{"formula": "IrPt2NiSi4", "sg": "Pm", "case": "under biaxial strain of -0.75% in the (100) plane", "xc": "MACE-MPA-0 (machine-learned potential)", "strain energy [meV per atom]": 1.574, "average in-plane stress (tensile positive) [GPa]": -2.362}
{"formula": "CaPbTi2O6", "sg": "Pmm2", "xc": "MACE-MPA-0 (machine-learned potential)", "remark": "without LO-TO splitting", "highest-frequency Γ mode without LO–TO splitting [1/cm]": 772}
{"formula": "GaP", "sg": "Pa-3", "xc": "PBEsol", "mean atomic volume [A^3/atom]": 18.4, "observed": "GaP (F-43m): volume 20.24 Å³/atom (diffraction)"}
{"formula": "ZrC", "sg": "Fm-3m", "case": "on the lattice of TaC", "xc": "PET-OMAD-S (machine-learned potential)", "longitudinal acoustic velocity (polycrystalline average) [km s⁻¹]": 9.428, "polycrystalline shear wave velocity [km s⁻¹]": 5.177, "θD^el [K]": 773.9, "observed": "unstrained ZrC (NaCl type, Fm-3m): Debye temperature 617 K (298 K, diffraction, X-ray Debye-Waller factors)"}
{"formula": "ScAlN2", "sg": "P3m1", "case": "at the lattice parameters of InAlN2", "xc": "PBEsol", "static dielectric constant ε0": 12.1}
{"formula": "LaSnAlTiO6", "sg": "F-43m", "xc": "TPSS", "mean atomic volume [A^3/atom]": 11.5}
{"formula": "NbTeSe", "case": "two-dimensional crystal", "xc": "HSE06", "computed band gap [eV]": 0.00}
{"formula": "InGaO3", "sg": "R-3", "case": "uniaxial [1-100] strain of +1%, laterally clamped", "xc": "PBEsol", "strain energy [meV per atom]": 0.944, "uniaxial stress (+ tensile, − compressive) [GPa]": 3.150}
{"formula": "Mn6ZnGeC2", "sg": "P4/mmm", "xc": "SevenNet-l3i5 (machine-learned potential)", "compression modulus [GPa]": 161}
{"formula": "cubic perovskite lead metastannate", "xc": "PBE", "formation energy from the elements [eV per atom]": -1.28}
{"formula": "Pb2Si", "sg": "Imm2", "case": "uniaxial [100] strain of +1.5%, laterally clamped", "xc": "r²SCAN", "computed band gap [eV]": 0.00}
{"formula": "BaInBi", "sg": "I4_1md", "xc": "PBE", "DOS within ~0.2 eV of EF [states/eV per atom]": 0.490}
{"formula": "MoS2", "case": "sheet", "xc": "PBE", "workfunction [eV]": 5.08}
{"formula": "Al", "sg": "Fm-3m", "xc": "PET-MAD-S 1.6 (machine-learned potential)", "mean atomic volume [A^3/atom]": 15.9, "observed": "volume 16.60 Å³/atom (diffraction)"}
{"formula": "Ge5SiN8", "sg": "F-43m", "xc": "PBE", "Voigt–Reuss–Hill shear modulus [GPa]": 171.9, "modulus of elasticity (Hill average) [GPa]": 412.1, "C11 [GPa]": 378.4, "C12 [GPa]": 152.8, "C44 [GPa]": 227.9}
{"formula": "La3Mn5ZrO14", "sg": "P321", "xc": "r²SCAN", "net magnetization [Bohr magnetons per atom]": 0.87}
{"formula": "Cd2Ni2Ta2O9", "sg": "P-3c1", "xc": "PBE+U", "mean atomic volume [A^3/atom]": 12.3}
{"formula": "Cs2Te", "sg": "Fdd2", "xc": "HSE06@PBE", "computed smallest valence-to-conduction band gap at the same k-point [eV]": 2.894, "observed": "Cs2Te (Pnma): band gap 3.3 eV"}
{"formula": "wurtzite magnesium telluride", "sg": "P6_3mc", "case": "under biaxial strain of -1% in the (11-20) plane", "xc": "HSE03", "computed smallest valence-to-conduction band gap at the same k-point [eV]": 3.078, "observed": "unstrained MgTe (β, wurtzite, P63mc): band gap 3.49 eV (direct)"}
{"formula": "α-titanium", "sg": "P6_3/mmc", "xc": "MEAM (force field)", "Voigt–Reuss–Hill shear modulus [GPa]": 41.39, "modulus of elasticity (Hill average) [GPa]": 110.4, "total-energy difference E − E_P6/mmm [meV per atom]": -60.98, "polycrystalline Poisson's ratio ν (Hill average)": 0.334, "longitudinal acoustic velocity (polycrystalline average) [km s⁻¹]": 6.017, "polycrystalline shear wave velocity [km s⁻¹]": 3.006, "observed": "shear modulus 43.8 GPa (293 K, isotropic aggregate), Young's modulus 103 GPa (in compression), Poisson's ratio 0.33 (alpha, hcp, commercially pure), longitudinal speed of sound 6.07 km/s (polycrystal, 295 K), transverse speed of sound 3.165 km/s (polycrystal, 298 K, ultrasonic)"}
{"formula": "δ-tungsten mononitride", "case": "under biaxial strain of -0.5% in the (11-20) plane", "xc": "CHGNet 0.3.0 (machine-learned potential)", "strain energy [meV per atom]": 0.644, "average in-plane stress (tensile positive) [GPa]": -1.550}
{"formula": "γ-tungsten trioxide", "case": "applied [100]–[010] shear of +1.8%", "xc": "PBE", "remark": "doubtful: the cell may not be fully relaxed", "average distance from each atom to its closest neighbor [angstrom]": 1.814, "shortest W nearest-neighbour distance [angstrom]": 1.788, "maximum first-shell bond length around tungsten [angstrom]": 2.144}
{"formula": "GeSb2Se4", "case": "two-dimensional crystal", "xc": "LDA", "remark": "doubtful", "workfunction [eV]": 5.84}
{"formula": "rhombohedral perovskite lanthanum aluminate", "case": "under 3 GPa", "xc": "PBEsol", "remark": "doubtful", "hole conductivity effective mass (directional harmonic mean) [mₑ]": 1.624}